Simulation summary

At the HSE level, HfPtS3Se (space group Cm) shows a calculated band gap of 1.09 eV.
At the HSE level, ordered In0.5Ga0.5As0.75Sb0.25 (space group P3m1) (biaxial ε_∥ = +1%, (0001) plane) shows a calculated band gap of 0.00 eV.
At the PBEsol+D3(BJ) level, CuAgGeS2Te (space group Cm) shows a calculated band gap of 0.16 eV.
According to rVV10, GaAl3N3As (space group P3m1) (lattice fixed to that of GaAl3N3Sb) has a calculated band gap of 0.00 eV.
At the HISS level, ilmenite-type ZnSnO3 (uniaxial [0001] strain of +3.6%, laterally clamped) shows a calculated band gap of 4.53 eV. As measured, unstrained ZnSnO3 (R-3) has an optical gap of 3.7 eV (at an unstated temperature, by optical absorption).
At the HLE16 level, InGa2B2As5 (space group Imm2) shows a calculated band gap of 0.56 eV.
At the HSEsol level, VNb4 (space group C2/m) (remark: doubtful: it relaxed to a cell whose proportions differ from the given one's by over 8%) shows a calculated band gap of 0.00 eV.
At the HSE level, RbK2ReO4 (space group I-4) (at 15 GPa) shows a calculated band gap of 3.74 eV.
According to HSE, B2AsP (space group P3m1) (3 + 3 superlattice) has a calculated band gap of 1.52 eV.
According to r²SCAN, Ti5Au (space group Cmmm) has a calculated band gap of 0.00 eV.
According to HSE, YFe2GeSi (space group I4mm) (-0.75% biaxial strain in the (001) plane) has a calculated band gap of 0.00 eV.
According to optB88-vdW, ScO2 (space group P-1) (uniaxial [001] strain of +3%, laterally clamped) has a calculated band gap of 0.00 eV.
According to HSE, roquesite (CuInS2) has a calculated band gap of 1.21 eV. When it is measured, the band gap is 1.55 eV (bulk).
According to r2SCAN0+SOC, Pb4CdSTe4 (space group R-3m) (+1% uniaxial strain along [1-100]) has a calculated band gap of 1.04 eV.
At the DD-r2SCANH+SOC level, ordered In0.25Ga0.75Te0.5Se0.5 (space group R3m) (biaxial ε_∥ = -1%, (0001) plane) shows a calculated band gap of 0.92 eV.
At the SOGGA level, CrC (space group Fm-3m) (+1.6% biaxial strain in the (110) plane) shows a calculated band gap of 0.00 eV.
At the mBJ level, AgSbO3 (space group C2/m) shows a calculated band gap of 1.49 eV. When AgSbO3 (phase not stated) is measured, the band gap is 2.58 eV.
According to HISS, Zr2MoPd (space group P4/mmm) (lattice fixed to that of Ti2MoPd) has a calculated band gap of 0.00 eV.
According to HSE, Cd5HgSe4Te2 (space group P3m1) (+3% uniaxial strain along [11-20]) has a calculated band gap of 0.48 eV.
According to r2SCAN+rVV10, ordered PbS0.5Te0.5 (space group R-3m) (at p = 2 GPa) has a calculated band gap of 0.69 eV.
At the PBEsol+DMFT level, MgTi (space group Cmme) shows a calculated band gap of 0.00 eV.
At the DD-RSH-CAM level, Sc4Se3SCl4 (space group Fmm2) (under biaxial strain of +2% in the (001) plane, other dimensions fixed) shows a calculated band gap of 3.30 eV.
According to HSE, MgMoN2 (space group P63mc) has a calculated band gap of 0.88 eV.
According to rVV10, N3SO2F (space group Cc) (at 0.5 GPa) has a calculated band gap of 4.15 eV.
At the HSE level, SiN2 (space group Pa-3) (uniaxial [111] strain of +2%, laterally clamped) shows a calculated band gap of 6.36 eV.
At the HSE level, Ta5Cr (space group C2/m) (uniaxial [001] strain of +2%, laterally clamped) shows a calculated band gap of 0.00 eV.
At the GGA-PBEsol level, MgCdSnSe3 (space group Cm) (remark: doubtful: the gap is so narrow that the bands may be crossed or inverted) shows a calculated band gap of 0.04 eV.
At the vdW-DF level, TaIrPtZn (space group I-4m2) shows a calculated band gap of 0.00 eV.
At the DD-PBE0 level, rhombohedral BaTiO3 (space group R3m) (ε_[11-20] = +1.5%, uniaxial) shows a calculated band gap of 3.68 eV. Experimentally, unstrained BaTiO3 (P4mm) has a band gap of 3.1 eV (single crystal).
At the GW (G0W0@HSE06) level, Na2HOCl (space group P4mm) shows a calculated band gap of 7.74 eV.
According to r²SCAN, CsI2 (space group C2/m) (+2.25% [010]/[100] shear strain) has a calculated band gap of 1.86 eV.
According to r2SCAN+D3(BJ), BaSnSeO6 (space group P312) has a calculated band gap of 3.09 eV.